Calculated properties

- KHf2PbO6 (space group C2/c): DFT-HSE06 (remark: doubtful: it includes the strain energy of another functional's geometry) energy of formation -2.57 eV/atom
- C7H5Br2NO2 (space group P-1): HSE06+D3 lattice constant a 4.451 Å, lattice constant b 8.663 Å, lattice constant c 11.84 Å, density 2.284 g/cm³, mean distance to the nearest neighbour 1.235 Å, shortest distance from N to its first shell of neighbours 1.278 Å; vs expt.: a = 4.259, b = 8.674, c = 12.083 Å (single crystal, 293 K, single-crystal X-ray diffraction, on the paper's own axes)
- Ti3Pd2PtIn3 (space group P-62m), +1.2% [0001] uniaxial strain: DFT-r2SCAN net moment 0.24 μB/atom
- Au2GaAsSe4 (space group I-4): DFT-r2SCAN (remark: doubtful: two programs disagree under PBEsol) hole mass (harmonic mean over directions) 1.087 m_e
- CdI2, two-dimensional structure: DFT (LDA) ionization energy 6.35 eV
- GaSCl (space group R3m): HSE06+D3 density 3.176 g/cm³, mean distance to the nearest neighbour 2.186 Å, lattice constant a 3.644 Å, lattice constant c 18.71 Å, mean distance from the Ga site to its 4 nearest neighbours 2.270 Å
- Pd3Ni3Ag2AuSn6 (space group R3): DFT-HSE06 density of states within about 0.4 eV of the Fermi level 0.273 states/eV per atom
- ordered In0.3Ga0.3Al0.4P0.6Sb0.4 (space group Cm): PET-OMat-S (machine-learned potential) energy of formation -0.23 eV/atom
- BaMgAg2Al (space group I-4m2), -0.5% [110] uniaxial strain: DFT-r2SCAN calculated band gap 0.00 eV
- C8H5ClN4 (space group P-1), at a pressure of 4.5 GPa: vdW-DF3-opt2 (remark: doubtful: the cell isn't fully relaxed) calculated band gap 2.06 eV
- CoCu2In3 (space group P-3m1): DFT-r2SCAN density of states within about 0.2 eV of the Fermi level 0.351 states/eV per atom, shear modulus (Hill average) 33.73 GPa, Young's modulus (Hill average) 92.16 GPa, elastic constant C11 178.3 GPa, elastic constant C12 94.08 GPa, elastic constant C13 78.97 GPa
- FeSbO4 (space group I4_1md), biaxially strained by +2.4% in the (001) plane: DFT-r2SCAN energy relative to the unstrained cell 12.55 meV/atom, mean in-plane stress, positive in tension 7.269 GPa
- NiRuAl3 (space group Cmcm): HSE12s+SOC (remark: doubtful: it includes the strain energy of another functional's geometry) energy relative to the Cmmm order 30.97 meV/atom
- C5H3At2N (space group Fmm2): BEEF-vdW mean electron mass 1.24 m_e
- BaSn2 (space group P6/mmm): r2SCAN+SOC (remark: doubtful) mean Fermi velocity 5.433 10⁵ m/s
- Pb3ZrTi2O9 (space group P4/mmm), at a pressure of 6 GPa: DFT-HSE06 calculated band gap 2.73 eV